calcium silver chromium fluoride (CaAg2CrF7) (space group Ima2) | PBE+U | net spin moment 0.3 μB/atom
lithium manganese oxide (LiMn4O8) (space group R-3m), +2% uniaxial strain along [0001] | PBEsol (remark: doubtful) | density of states within about 0.4 eV of the Fermi energy 0.311 states/eV per atom | spin polarization P close to the Fermi level -98.78 %
InBSF4 (space group F-43m), on the lattice of InBSeF4 | LDA (remark: doubtful) | density of states within about 0.2 eV of the Fermi energy 0.081 states/eV per atom
SnGe2Te3 (space group P3m1) | PET-MAD-S 1.6 (machine-learned potential) | E_f -0.1 eV atom⁻¹
BaNCTeCl (space group P2_1/m) | mBJ | electron band mass 1.93 m0
AuBiPF (space group P3m1) | LDA (VWN) | density of states within about 0.2 eV of the Fermi energy 0.517 states/eV per atom | average band velocity magnitude at E_F 5.261 10⁵ m/s
potassium gold telluride (KAuTe5) (space group Ibam) | HSE06@PBE | theoretical minimum direct band gap 0.971 eV
Li2CaZrO4 (space group P-3m1) | PBE+D3(BJ) (remark: doubtful) | electron band mass 2.41 m0
intermetallic Ag3Cu3Sn2 (space group Pmm2), +2% biaxial strain in the (001) plane | PBEsol | cell parameter a 4.580 angstrom | b-axis lattice constant 5.917 angstrom | cell length c 4.827 angstrom | density 9.543 g/cm^3 | mean nearest-neighbour distance 2.726 angstrom | smallest first-neighbour distance of silver 2.715 angstrom
calcium fluoride (space group P4_2/mnm) | PBE0@PBE | theoretical minimum direct band gap 9.813 eV [measured: CaF2 (Fm-3m): smallest direct gap 12.1 eV (far-UV reflectance)]
2H-silicon carbide (space group P6_3mc) | PBEsol | energy per atom referenced to the R3m structure 3.02 meV per atom
manganese iron silicide (MnFe2Si) (space group Fm-3m), +2% uniaxial strain along [111] | PBEsol | cell parameter a 5.542 angstrom | density 7.602 g/cm^3 | mean nearest-neighbour distance 2.385 angstrom | smallest first-neighbour distance of silicon 2.384 angstrom | maximum first-shell bond length around silicon 2.445 angstrom | mean transverse strain ε_trans -0.428 % [measured: unstrained MnFe2Si (L2_1 full Heusler, Fm-3m): a = 5.663 Å (300 K, powder XRD)]
SnGe3Se4, isolated sheet, -1.6% biaxial strain in its plane | PBE+SOC | theoretical energy band gap 0.8 eV
CsCl-type SrCd | SevenNet-l3i5 (machine-learned potential) | average volume per atom 34 Å³ per atom [measured: volume 32.07 Å³/atom (diffraction)]
hafnium germanate (space group I4_1md) | PBE (remark: without LO-TO splitting) | highest-frequency Γ mode without LO–TO splitting 797 cm-1
ReO3-type aluminum fluoride, +1.5% uniaxial strain along [001] | SCAN | average volume per atom 12 Å³ per atom [measured: unstrained AlF3 (R-3c): volume 10.92 Å³/atom (diffraction)]